| formula | symmetry | system | method | net magnetization [μ_B/atom] | observed |
|---|---|---|---|---|---|
| tetragonal Fe2Pd5Pt | I4/mmm | - | HSE06 | 1.18 | - |
| monoclinic MoGaOCl4 | C2 | - | rVV10 | 0.14 | - |
| inverse Heusler Fe2CoSi | - | ε_biax = +1.5% in the (001) plane, all other strains zero | PBEsol | 1.23 | unstrained Fe2CoSi (inverse Heusler Xa (Hg2CuTi type), F-43m): saturation moment per atom = 1.248 μB |
| Sc2TiGeN | P4/mmm | on the lattice of Sc2TiSnN | PBEsol | 0.09 | - |
| D019 Fe3Sn | - | +1% uniaxial deformation along [1-100] | HSE12 | 2.24 | unstrained Fe3Sn (P63/mmc): saturation moment per atom = 1.7 μB (single crystal, 2 K, SQUID magnetometry) |
| monoclinic CoNi3Pd2 | P2/m | - | PBEsol | 0.74 | - |
| CrAu5 | Cmmm | -2.25% biaxial strain in the (001) plane | LDA | 0.00 | - |
| monoclinic Ti2Au3 | C2/m | - | PBEsol | 0.27 | - |
| tetragonal FePdPt2 | P4/mmm | +0.75% uniaxial deformation along [110] | LAK | 1.20 | - |
| cubic MoCr2Al | Fm-3m | - | LDA | 0.66 | - |
| cubic TiPtAl2 | Fm-3m | - | PBEsol+SOC | 0.52 | - |
| rhombohedral MnS2 | R-3m | biaxial ε_∥ = +1.2%, (0001) plane | optB88-vdW | 1.00 | - |